Calculated properties

Experimentally, unstrained AuCu3 (Pm-3m) has a volume of 13.08 Å³/atom (diffraction). At the AM05 level, L12 AuCu₃ in Pm3̄m (+3% uniaxial strain parallel to [001]) shows a cell volume per atom of 12.9 Å³ per atom. At the DFT (PBEsol) level, Nb3P in I-42m (at 10 GPa) shows a ΔV/V of -4.330 %. At the HSE06@PBE level, SrGaGeH in P3m1 shows a theoretical band gap of 1.01 eV. According to DFT (PBEsol), Zn₄InScO₇ in P6₃/mmc (remark: doubtful: it includes the strain energy of another functional's geometry) has a ΔHf of -1.91 eV per atom. According to PET-OMAD-S (machine-learned potential), AuSn₈Sb in C222 (biaxially strained by +2.25% in the (001) plane) has an E_strained − E_unstrained of 4.311 meV/atom and a half-trace of the in-plane stress tensor (compression negative) of 1.090 GPa. According to PET-OMAD-S (machine-learned potential), Ge₃Sb₄ in Fd3̄m has a lowest optical-branch frequency at the BZ center (negative for an imaginary mode) of -42.20 cm⁻¹. According to DFT (PBEsol), LiNbO3-type manganese metastannate has a length of lattice vector a of 5.368 Å, a c-axis length of 14.09 Å, a ρ_calc of 6.282 g/cm^3, an average nearest-neighbor distance of 2.062 Å, a distance from tin to the closest atom in its first coordination shell of 2.061 Å and a distance from tin to the furthest atom in its first coordination sphere of 2.136 Å. According to DFT (PBEsol), VWN₂ in Pmn2₁ (biaxially strained by +3% in the (001) plane) has a near-Fermi-level density of states (DOS, window half-width ≈ 0.2 eV) of 0.636 states/eV per atom, an E_strained − E_unstrained of 16.95 meV/atom and a half-trace of the in-plane stress tensor (compression negative) of 7.725 GPa. At the DFT (PBE) level, tetragonal potassium hexabromostannate (biaxially strained by -2.4% in the (001) plane) shows an E_strained − E_unstrained of 1.757 meV/atom and a half-trace of the in-plane stress tensor (compression negative) of -0.323 GPa. According to r2SCAN meta-GGA, ZrTi₃O₈ in P2/m has a cell volume per atom of 11.0 Å³ per atom. According to DFT (PBEsol), H₂NbBiO₆ in R3̄ (remark: doubtful) has a harmonic average of the effective mass of holes over crystal directions of 0.983 mₑ. At the rSCAN level, LaAuO₂ in P6̄m2 shows a theoretical band gap of 0.00 eV.